First-principles data

1. zincblende indium monophosphide (space group F-43m): HSE06 calculated Eg^dir 1.35 eV [observed: band gap 1.42 eV]
2. Cd1 Cu2 Ge1 Se2 Te2 (space group C2): HSE06 calculated Eg^dir 0.74 eV, calculated energy gap including spin-orbit interaction 0.61 eV
3. cavoite (CaV3O7): HSE06 calculated Eg^dir 3.95 eV
4. beta-Na2CuP2O7: r²SCAN+U calculated Eg^dir 2.63 eV
5. SrZn2O3 (space group Immm): HSE06 calculated Eg^dir 3.70 eV
6. Ruddlesden–Popper Ca3Mn2O7 (space group Cmc2_1): r²SCAN calculated Eg^dir 1.45 eV [observed: band gap 1.29 eV (polycrystal, 295 K, diffuse reflectance)]
7. Ag1 Al2 Cu1 S4 (space group I-42m): HSE06 calculated Eg^dir 2.60 eV, calculated density 3.68 g/cm3, formation energy ΔEcp relative to the most competing phases 38 meV/atom
8. Ag1 Cs1 O6 P2 (space group P2_1/c): HSE06 calculated Eg^dir 4.82 eV, calculated density 3.87 g/cm3, formation energy ΔEcp relative to the most competing phases -10 meV/atom
9. sodium tetrahydroaluminate (NaAlH4) (space group I4_1/a): HSE06 calculated Eg^dir 5.92 eV
10. bismuth selenide iodide (BiSeI) (space group Pnma): HSE06 calculated Eg^dir 2.20 eV [observed: BiSeI (Pnma): smallest direct gap 1.39 eV (film, room-temperature photoluminescence peak)]
11. Y(NO3)3 (space group R3): HSE06 calculated Eg^dir 5.85 eV, calculated energy gap including spin-orbit interaction 5.85 eV
12. BaSiO3 (space group P212121): HSE06 calculated Eg^dir 6.50 eV